formula; symmetry; system; method; remark; result; observed
SnSb2Se2Te2; R3m, No. 160; Al dopant on a Sn site (Al_Sn), 1 in 4; LDA; doubtful: it includes the strain energy of another functional's geometry; substitutional energy -0.13 eV; -
ZrSnS2Se2; P2/m; P substituting for Se, 1 in 8; PBE+D3(BJ); -; substitutional energy 1.71 eV; -
AlGaIn2N4; Cm, No. 8; (010)-oriented surface, 5.0 Å film; HSE06@PBE; -; E_vac − E_CBM 4.46 eV; -
C49 titanium disilicide; -; (001)-oriented surface, 7.1 Å film; revPBE; doubtful: it includes the strain energy of another functional's geometry; E_surf 1.52 J/m²; -
AlBP2; P-4m2, No. 115; -; GGA-PBEsol; doubtful: the cell and its end members may not have kept one structure; enthalpy of mixing ΔH_mix from the F-43m end members BP and AlP 260.1 meV/atom; -
scheelite-type BaWO4; I41/a; (001) surface, 12.9 Å film; rSCAN; -; ionization potential (IP) 7.31 eV; -
PbSnO2; Pmm2; sheet, 2 layers; HSE; -; calculated Eg 1.86 eV; -
lithium tetrachlorogallate; C2/m, No. 12; 2D slab, 2 layers; r2SCAN+rVV10; -; E_vac − E_CBM 4.41 eV; -
W3MoO12; P4; Nb substituting for W (site 3 of 3), 1 in 6; GGA-PBE; -; "unit-cell edge length a 5.369 Å; c lattice constant 8.081 Å; mean dopant–neighbour distance over the 5 closest atoms 1.935 Å; volume change per atom 2.687 %"; -
MoNbAs2; Imm2, No. 44; (100)-oriented surface, 6.7 Å film; LDA; -; mean density of states in a window of roughly ±0.2 eV centred on EF 0.891 states/eV per atom; -
ScY2LaO6; R3, No. 146; -; PW91; -; calculated Eg 4.31 eV; -
ordered Ge0.5Si0.5O2; P21, No. 4; P dopant on an O site (P_O) (site 1 of 4), 1 in 16; GGA-PBEsol; -; substitutional energy 5.25 eV; -
MnLiAs; P4/nmm, No. 129; neutral vacant As site (Va_As), 24-atom cell; GGA-PBEsol; not the ground state; "mean radial shift ⟨Δr⟩ of the defect's first neighbours (negative if inward) -0.101 Å; maximum displacement of a host atom from its unrelaxed position 0.143 Å"; -
Sn2CdAu; P-3m1, No. 164; Mg dopant on a Cd site (Mg_Cd), 1 in 9; GGA-PBEsol; -; "unit-cell edge length a 4.488 Å; c lattice constant 5.587 Å; mean dopant–neighbour distance over the 8 closest atoms 2.982 Å; volume change per atom -0.261 %"; -
ordered KCl0.5I0.5; R-3m, No. 166; (11-20)-oriented surface, 9.1 Å film; LDA; -; "mean nearest-neighbour (NN) spacing 3.064 Å; film thickness (nucleus to nucleus) 7.223 Å; shortest interatomic distance 2.942 Å"; -
MoTiS4; Cm, No. 8; -; r2SCAN+D3(BJ); -; "unit-cell edge length a 5.621 Å; lattice constant b 3.244 Å; c lattice constant 12.19 Å; theoretical density 4.115 g/cm^3; mean nearest-neighbour (NN) spacing 2.412 Å; mean Mo–neighbor distance (6 nearest neighbors) 2.417 Å"; -
NiMnSeTe; P3m1, No. 156; (11-20)-oriented surface, 7.8 Å film; GGA-PBEsol; doubtful: it includes the strain energy of another functional's geometry; E_surf 0.56 J/m²; -
indium(II) telluride; I4/mcm, No. 140; -; SevenNet-0 (machine-learned potential); -; volume 34.0 Å³/atom; InTe (Fm-3m): volume 29.22 Å³/atom (diffraction)
ordered Hf0.2Zr0.8N; Immm, No. 71; (010)-oriented surface, 4.5 Å film; GGA-PBEsol; -; calculated Eg 0.00 eV; -
Ge2HfSi3N8; Pm, No. 6; -; PET-MAD-S 1.6+D3(BJ) (machine-learned potential); -; highest Γ-point phonon frequency of the simulation cell 1092 cm⁻¹; -
ordered W0.5Mo0.5O2; Cmmm, No. 65; -; GGA-PBE; -; volume 11.2 Å³/atom; -
LaBC; I4mm, No. 107; (100)-oriented surface, 9.9 Å film; LDA+SOC; -; E_vac − E_CBM 2.15 eV; -
orthorhombic nickel monogermanide; Pnma, No. 62; (010)-oriented surface, 6.9 Å film; r2SCAN+rVV10; -; vacuum work function 4.73 eV; -
Al2GaInSb4; Cm, No. 8; (010)-oriented surface, 11.0 Å film; GGA-PBEsol; -; E_vac − E_CBM 4.22 eV; -